| Formula | Space group | System | Method | Remark | Result | expt. |
|---|---|---|---|---|---|---|
| triclinic C18H14O2Se2 | P-1 | - | SevenNet-l3i5+D3(BJ) (machine-learned potential) | without LO-TO splitting | ω_max(Γ) 3158 1/cm | - |
| orthorhombic MgGe6 | Cmcm | - | PET-OMat-S (machine-learned potential) | - | K_0 47 GPa | - |
| tetragonal SrCu2SiS4 | P-42c | at a pressure of 4.5 GPa | DFT-PBEsol | - | computed E_g (direct) 0.913 eV | SrCu2SiS4 (P31) at ambient pressure: smallest direct gap 3.4 eV (powder, diffuse reflectance) |
| tetragonal Nb3MnFe2 | P4/mmm | - | mTASK | - | near-Fermi-level density of states (DOS, window half-width ≈ 0.2 eV) 0.619 states/eV per atom; spin polarization P close to the Fermi level 28.23 %; max. atomic spin moment m_s 3.054 μ_B | - |
| rhombohedral CdLa2MnO6 | R-3 | - | vdW-DF-cx | - | magnetic moment 0.3 Bohr magnetons per atom | - |
| hexagonal AgNiS2 | P6_3/mmc | +2.25% (0001) biaxial strain, out-of-plane dimension fixed | PET-OMat-S (machine-learned potential) | - | E(ε) − E(0) 7.483 meV atom⁻¹; average of the two in-plane principal stresses (tension taken as positive) 2.843 GPa | - |
| monoclinic Ba2SO | C2/m | 25% unlike-species pairs, P2/m ordering | TM | - | computed E_g 2.0 eV | - |
| trigonal Cd2Hg2STe3 | P3m1 | - | rMS-RPBEl | - | computed E_g 0.0 eV | - |